Ba2MgN3Sm in P21/m | r²SCAN+rVV10 (remark: 4f moments left out) | total magnetic moment per atom: 0.00 Bohr magnetons per atom
As12CaFe4 in Im-3, (310) facet | DFT-r2SCAN | surface energy γ: 1.05 J/m²
tetragonal Mo2B in I4/mcm | DFT-r2SCAN | shear modulus: 159 GPa | elastic modulus (E): 406 GPa
Cr3Ga5Sr in Amm2 | DFT-r2SCAN | average volume per atom: 18.4 Å3/atom
As2Ba5C in I41/a | DFT-r2SCAN (remark: the magnetic order is undecided) | total magnetic moment per atom: 0.25 Bohr magnetons per atom
As2NbTi in P21/m | DFT-r2SCAN (remark: the magnetic order is undecided) | total magnetic moment per atom: 0.00 Bohr magnetons per atom
Li3AsO4 in Pmn21 | diffusion Monte Carlo on cohesion (with LDA's fixed nodes) | DMC atomization energy per atom: 4.53 eV/atom
Pd13Se2 in P-1 | DFT-r2SCAN | bulk modulus K: 139 GPa
Zn2Al2O5 in P21 | DFT-r2SCAN | heat of formation: -2.56 eV/atom
Ge5Mn3Zn2 in Cmcm | DFT-r2SCAN | heat of formation: -0.05 eV/atom
Fe7Ge in C2/m, (001) facet | r²SCAN+rVV10 | surface energy γ: 2.50 J/m²
OTa3 in R-3c, (10-14) facet | DFT-r2SCAN | workfunction: 3.75 eV
BH4Hg in P42/mnm | r²SCAN+rVV10 | heat of formation: 0.10 eV/atom
Zr9CoPd8CuPb9 in I-4m2 | DFT-r2SCAN | crystal density: 10.09 g cm⁻³ | cohesive energy (E_coh): 4.73 eV/atom | density of states at the Fermi energy: 0.199 per eV per atom
FeGeMn2 in I-4m2 | DFT-r2SCAN | crystal density: 7.63 g cm⁻³ | formation energy with respect to competing phases: 30 meV per atom | cohesive energy (E_coh): 3.86 eV/atom | density of states at the Fermi energy: 0.44 per eV per atom
AsGaMn2Ni2 in P21/m, (100) facet | DFT-r2SCAN | workfunction: 3.91 eV
Fe3(PO4)(OH)6·3H2O in C2/m | r²SCAN+U+rVV10 | average volume per atom: 8.7 Å3/atom
B6As in Cmcm | DFT-HSE06 | calculated direct band gap: 3.76 eV; vs measured: B6As (R-3m): smallest direct gap 3.46 eV (film, room-temperature spectroscopic ellipsometry)
BaCuGaP2 in Cmc21 | DFT-HSE06 | average volume per atom: 21.4 Å3/atom
Ag2O2Sr in I41/amd | DFT-r2SCAN | elastic modulus (E): 48 GPa
B3La2LuN6 in P-1 | r²SCAN+rVV10 | crystal density: 6.69 g cm⁻³ | formation energy with respect to competing phases: 51 meV per atom | cohesive energy (E_coh): 6.68 eV/atom
K2Na7Sb3 in I4/mmm | HSEsol | heat of formation: -0.51 eV/atom
CCaCo in P42/mmc | DFT-r2SCAN (remark: the magnetic order is undecided) | total magnetic moment per atom: 0.34 Bohr magnetons per atom
KLaN2Ni in P2/m | DFT-r2SCAN | crystal density: 4.45 g cm⁻³ | formation energy with respect to competing phases: 71 meV per atom | cohesive energy (E_coh): 4.44 eV/atom | density of states at the Fermi energy: 0.36 per eV per atom